Calculated properties

compound & symmetry & system & theory & remark & result & measured \\
\hline
Nb2InS4 & Imm2, orthorhombic & - & r²SCAN+rVV10 & - & calculated density 4.68 g/cm^3; formation energy with respect to competing phases 32 meV per atom; cohesive energy (E_coh) 5.21 eV atom⁻¹; N(EF) 0.37 per eV per atom & - \\
Te4O9 & R-3, rhombohedral & - & evGW0 & - & calculated band gap 4.38 eV & - \\
Ta2ScLuO8 & P2, monoclinic & - & DFT-r2SCAN & - & shear modulus G 68 GPa; elastic modulus 180 GPa & - \\
hexagonal elpasolite AlNaCs2F6 & - & - & DFT-r2SCAN & - & bulk modulus B 41 GPa & - \\
B4C & Cm, monoclinic & selenium interstitial & r²SCAN, against HSE06's band edges & - & donor ionisation energy (EC − ED) 2.38 eV; acceptor CTL w.r.t. VBM 2.65 eV; energy separation between the deepest defect level and the nearest band edge 1.42 eV & - \\
Mg5Ag4 & P63/mcm & - & DFT-r2SCAN & - & magnetic moment 0.00 μ_B/atom & - \\
SrSi2 & Pnma, orthorhombic & - & r²SCAN+rVV10 & - & shear modulus G 26 GPa; elastic modulus 65 GPa & - \\
HfY4N5 & I4, tetragonal & (1 3 0) surface plane & DFT-r2SCAN & - & electron work function 1.74 eV & - \\
La2Si3O9 & C2/c, monoclinic & - & DFT-HSE06 & - & E_f -3.20 eV atom⁻¹ & - \\
BeZr4N2 & Cmcm, orthorhombic & (1 3 1) surface plane & DFT-r2SCAN & - & surface energy σ 2.11 J/m2 & - \\
CdAg2SiS4 & Pc, monoclinic & - & DFT-HSE06 & - & calculated direct band gap 2.63 eV; calculated band gap in the presence of spin-orbit coupling 2.55 eV & CdAg2SiS4 (Pmn21): band gap 2.56 eV (powder, diffuse reflectance) \\
Ga2TeS2 & I41md, tetragonal & neutral sulfur vacancy & DFT-r2SCAN & - & vacancy-induced change in total magnetic moment 0.00 Bohr magnetons & - \\
Sc3KSe4 & P63/mmc, hexagonal & - & r²SCAN+rVV10 & - & shear modulus G 35 GPa; elastic modulus 87 GPa & - \\
perovskite NiKF3 & Pm-3m, cubic & (3 1 0) surface plane & RPBE & relaxed again to a volume 11% larger than its try's & energy of nitrogen adsorption with the revised Perdew–Burke–Ernzerhof (RPBE) functional 3.73 eV & - \\
rock-salt CrN & Fm-3m & - & DFT-r2SCAN & - & E_f -0.86 eV atom⁻¹ & formation enthalpy -117.2 kJ/mol (298 K) \\
Ga3RuZr2 & P63/mmc, hexagonal & (10-10) surface plane & DFT-r2SCAN & - & surface energy σ 1.55 J/m2 & - \\
TaMgLaCaO6 & Pc, monoclinic & - & DFT-HSE06 & - & calculated direct band gap 5.97 eV; calculated band gap in the presence of spin-orbit coupling 5.90 eV; calculated density 6.47 g/cm^3; formation energy with respect to competing phases -16 meV per atom & - \\
Cu3Ag3P2S8 & P1, triclinic & nickel interstitial & r²SCAN, against HSE06's band edges & - & donor ionisation energy (EC − ED) 1.60 eV; acceptor CTL w.r.t. VBM 2.16 eV; energy separation between the deepest defect level and the nearest band edge 0.73 eV & - \\
LiCuIn2Te4 & I-4 & - & the study of doping limits (r²SCAN, against HSE06's band edges) & - & CBM energy minus n-type Fermi-level pinning energy 0.39 eV; Fermi-level limit for hole doping, measured upward from the top of the valence band 0.12 eV & - \\
SnPrGe & Cmcm, orthorhombic & (1 1 1) surface plane & r²SCAN+rVV10 & - & electron work function 3.74 eV & - \\
HfMgN2 & I41/amd, tetragonal & tin replacing hafnium & the study of a defect (r²SCAN, against HSE06's band edges) & - & defect formation energy at mid-gap under the most favorable growth conditions 1.74 eV & - \\
BaMg6O(PO4)4 & R-3m & - & DFT-r2SCAN & - & E_f -2.82 eV atom⁻¹ & - \\
Gd2RuGa4Sn2 & I4/mmm & - & DFT-r2SCAN & - & shear modulus G 38 GPa; elastic modulus 99 GPa & - \\
SnMg5Sc6 & Cmmm, orthorhombic & - & DFT-r2SCAN & - & calculated band gap 0.00 eV & - \\